DFT results

When Fe3Al2Si3 (space group P-1) is calculated with r2SCAN, the bulk over shear modulus is 1.41, the longitudinal sound speed is 8.28 km/s, the transverse sound speed is 5.00 km/s, the mean sound speed is 5.52 km/s, the Debye temperature is 719 K and the minimum lattice thermal conductivity is 1.9 W/(m K). Measurements on it find a longitudinal speed of sound of 7.61 km/s (polycrystal, 98% dense, ultrasonic sing-around), a transverse speed of sound of 4.53 km/s (polycrystal, 98% dense, ultrasonic sing-around) and a Debye temperature of 640 K (polycrystal, 98% dense, from elastic constants, from ultrasonic sound velocities).

When C9H8O (space group P21/c) is calculated with r2SCAN+rVV10 shifted to the HSE06 gap, the refractive index at long wavelengths is 1.90, the electronic permittivity is 3.61, the refractive index at 589 nm is 2.01, the birefringence at long wavelengths is 0.706, the birefringence at 589 nm is 0.896 and the onset of direct absorption at 1 per μm is 3.56 eV.

We ran r2SCAN on YCoSn2 (space group Immm) and found that its mean interband ε2 from 800 to 2500 nm is 27.

We ran r2SCAN on AcAg2F6 (space group C2/m) and found that its electrons per atom (filled shells, F 2p) is 5.6 and its band centre from the Fermi level (filled shells, F 2p) is -3.69 eV.

When Sr2RhSn2 (space group C2/m) is calculated with r2SCAN, the elastic constant (C46) is 6.5 GPa.

When AgNbSe2 (space group P63/mmc) is calculated with r2SCAN, the shear modulus is 26.2 GPa, the Young's modulus is 70.8 GPa, the Poisson ratio is 0.35, the density is 6.83 g/cm³, the hydrostatic bulk modulus is 74.6 GPa and the universal anisotropy index is 7.9.

We ran r2SCAN on half-Heusler MnIrSb and found that its states at the Fermi level per eV per atom of its element (Mn 3d) is 0.49, its states at the Fermi level per eV per atom of its element (Ir 5d) is 0.53, its states at the Fermi level per eV per atom of its element (Sb 5s) is 0.039 and its states at the Fermi level per eV per atom of its element (Sb 5p) is 0.32.

We ran r2SCAN on KYB12 (space group Fm-3m) and found that its mean Bader basin volume (K) is 15.5 Å³, its mean Bader basin volume (Y) is 15.2 Å³ and its mean Bader basin volume (B) is 9.3 Å³.

We ran r2SCAN+rVV10 on LiSrHoSe3 (space group C2/m) and found that its volume is 25.0 Å³/atom.

We ran r2SCAN+rVV10 on Sb2Se3 (space group R-3c) and found that its electrons per atom (filled shells, Sb 5s) is 1.9, its band centre from the valence band top (filled shells, Sb 5s) is -9.06 eV, its electrons per atom (filled shells, Sb 5p) is 2.4, its electrons per atom (filled shells, Se 4p) is 4.5 and its band centre from the valence band top (filled shells, Se 4p) is -3.21 eV.

We ran r2SCAN+rVV10 on Bi2AlS4Cl (space group C2/m) and found that its hole density of states mass is 1.0 m_e, its effective density of valence states at 300 K is 2.6e+19 per cm³ and its distance to the next valence band is 0.22 eV.

We ran r2SCAN on La2Ni4Ge3Sb (space group P-4m2) and found that its nearest neighbours (Ni–Ge) is 2.43 Å, its nearest neighbours (Ni–Sb) is 2.50 Å and its nearest neighbours (La–Ni) is 3.16 Å.

When CsLi2Ca2Br7 (space group I4/mmm) is calculated with r2SCAN+rVV10, the calculated least direct gap is 5.44 eV.

We ran r2SCAN on Li3N-type Na3N and found that its plasma frequency is 0.47 eV, its rms Fermi velocity is 2.11 ×10⁵ m/s and its resistivity times mean free path is 715 ×10⁻¹⁶ Ω m².

We ran r2SCAN+rVV10 on Tl2MnSiSe4 (space group I-42m) and found that its electron effective mass is 0.34 m_e.

When CaCu3S3 (space group R-3) is calculated with r2SCAN, the nearest neighbours (Cu–S) is 2.30 Å and the nearest neighbours (Ca–S) is 2.82 Å.